Calculated properties

| crystal | space group | theory | result | observed |
|---|---|---|---|---|
| silver thiophosphate | C2 | r2SCAN+rVV10 | calculated bandgap energy 1.7 eV | Ag3PS4 (Pmn21): optical gap = 2.43 eV (at room temperature, by diffuse reflectance) |
| Fe3Be4Zn5Si6O24 | P1 | r2SCAN+U, quasi-harmonic to first order | mean linear thermal expansivity α (r2SCAN+U, T = 300 K) 2.2 10⁻⁶/K; average linear CTE (300–1000 K, r2SCAN+U) 4.0 10⁻⁶/K; average Grüneisen parameter at 300 K (r2SCAN+U) 0.37; r2SCAN+U thermal pressure coefficient at 300 K 0.91 MPa/K | - |
| CdMg | Cmmm | r2SCAN | V/N 21 Å³/atom | CdMg (Pmma): volume = 21.31 Å³/atom (diffraction) |
| AlSb | F-43m | a learned potential, quasi-harmonic to first order, on a structure that the potential relaxed and DFT didn't | thermal expansion coefficient along the c axis at 300 K from a machine-learned potential 4.3 10⁻⁶/K | linear thermal expansion coefficient = 4.88 10⁻⁶/K (zincblende) |
| Bi2Pd | Fm-3m | r2SCAN+rVV10 | bulk modulus B 87 GPa | - |
| TlSbAsO6 | P312 | r2SCAN+rVV10 | ωp,a 2.43 eV; plasma energy along the b direction 2.43 eV; Drude plasma frequency for E ∥ c 3.22 eV; maximum directional plasma frequency ωp,max 3.22 eV | - |
| Mg5SeS4 | I4/mmm | HSE06 | maximum directional lattice thermal conductivity κ_lat at T = 300 K (BTE with HSE06 force constants) 7.88 W/m·K | - |
| GaKGeAs2 (11-20) | R3m | r2SCAN+rVV10 | surface energy per unit area 0.8 J/m^2 | - |